First-principles data

Task: estimate the HSE06+D3 result for rhombohedral C60 polymer (carbon).
Answer: volume 10 Å3/atom
When it is measured, the volume is 9.95 Å³/atom (diffraction).

Task: estimate the r2SCAN result for ordered ScGa0.5Al0.5Te3 (space group Cm).
Answer: bulk modulus K 44 GPa

Task: estimate the r²SCAN+rVV10 result for ZnBr2 (zinc dibromide) (space group R-3m).
Answer: formation energy from the elements -1.0 eV/atom
Experimentally, ZnBr2 (ZnCl2 type) has a formation enthalpy of -329 kJ/mol.

Q: What does r²SCAN+U+rVV10 give for Cr9Si2O15(CH3)2(BO3) (space group P-1)?
A: The shear modulus μ is 26 GPa and the elastic modulus is 62 GPa.

Q: What does the study of adsorption in HSE06 (starting from r²SCAN's structures) give for the (011) face of InSc3O6 (space group Pcca)?
A: The HSE06 adsorption energy of OH is 1.15 eV.

Task: estimate the r2SCAN result for Ti4Ge3Sb5 (space group P-42m).
Answer: shear modulus μ 77 GPa and elastic modulus 184 GPa

Q: What does RPBE give for orthorhombic SnAg3 (remark: on (001))?
A: The double-layer capacitance (RPBE) is 14.6 μF/cm² and the zero-charge potential calculated with the RPBE functional is -0.57 V.

Task: estimate the r²SCAN+rVV10 result for the (110) face of ordered MgIn0.2Al1.8Te4 (space group I-4) (remark: may be polar).
Answer: surface energy γ 0.6 J m-2

Q: What does r²SCAN+rVV10 give for Li2BaMg2Si2 (space group R-3m)?
A: The density is 2.72 g/cm³, the energy relative to the most stable decomposition products is -5 meV per atom, the E_coh is 3.05 eV/atom and the Fermi-level density of states is 0.07 per eV per atom.

Q: What does r2SCAN give for ZnF2·H2O (space group Cmcm)?
A: The volume is 9 Å3/atom.

Q: What does r2SCAN give for Sr2Y2C5N10 (space group C2/m)?
A: The area-weighted mean surface energy from the Wulff construction is 0.53 J m-2, the proportion of the equilibrium particle surface occupied by the dominant facet type is 32 %, the degree of flatness of the equilibrium particle shape is 1.03, the elongation of the equilibrium crystal shape is 1.57, the sphericity of the Wulff shape is 0.84 and the E_form (5 nm NP) is -0.870 eV/atom.

Q: What does r2SCAN give for Ba3Bi2Al2O3 (space group R32)?
A: The magnetization M is 0.0 Bohr magnetons per atom.